NbMoN2 in Cm, -2% biaxial strain in the (001) plane by PET-MAD-S 1.6 (machine-learned potential) -> volume 10.2 Å³/atom
tetragonal ordered BaZr<sub>0.5</sub>Ti<sub>0.5</sub>O<sub>3</sub> in P4/mmm, No. 123 by PET-OMat-S+D3(BJ) (machine-learned potential) -> volume 13.9 Å³/atom
Hf2ZrNiSi4 in Pm by MACE-MPA-0 (machine-learned potential) -> volume 16.2 Å³/atom
paraelectric NbLiO<sub>3</sub> by MACE-MPA-0 (machine-learned potential) -> volume 11.2 Å³/atom; vs lab value: volume = 10.29 Å³/atom (diffraction)
orthorhombic ordered ZrSi<sub>0.5</sub>Ge<sub>0.5</sub>O<sub>4</sub> in Pmmm, No. 47 by rigid-ion Morse (force field) -> volume 11.0 Å³/atom
orthorhombic ordered Hf<sub>0.25</sub>Zr<sub>0.25</sub>Ti<sub>0.5</sub>Si in Pmmm, No. 47 by DFT-PBEsol -> volume 15.7 Å³/atom
orthorhombic CrSc<sub>2</sub>O<sub>5</sub> in Cmc2<sub>1</sub>, No. 36 by PBE+U -> volume 12.6 Å³/atom
Hf2ZrSiS8 in Pmm2, at 4.5 GPa by DFT-PBEsol -> volume 19.5 Å³/atom
hexagonal Al<sub>2</sub>PBr in P-6m2, No. 187, external pressure of 2 GPa by DFT (LDA) -> volume 23.0 Å³/atom
Ca2OF2 in Cmmm by SevenNet-l3i5 (machine-learned potential) -> volume 14.8 Å³/atom
trigonal GaAlSbBi in P3m1, No. 156, -0.75% equibiaxial strain in (0001) by PET-OMat-S (machine-learned potential) -> volume 31.5 Å³/atom
rhombohedral LuGaO<sub>3</sub> in R-3, No. 148 by r²SCAN+D4 -> volume 11.4 Å³/atom
cubic GaCu<sub>3</sub>N in Pm-3m, No. 221, external pressure of 5 GPa by PET-OMAD-S (machine-learned potential) -> volume 11.6 Å³/atom
tetragonal Al<sub>2</sub>YLuO<sub>6</sub> in P4/mmm, No. 123, external pressure of 3 GPa by DFT-PBEsol -> volume 9.8 Å³/atom
cubic NbSrO<sub>3</sub> by DFT-PBE -> volume 13.3 Å³/atom; vs lab value: NbSrO3 (Pnma): volume = 13.07 Å³/atom (diffraction)
monoclinic ZrO2 in P21/c by DFT-PBE -> volume 12.0 Å³/atom; vs lab value: volume = 11.73 Å³/atom (298 K, diffraction)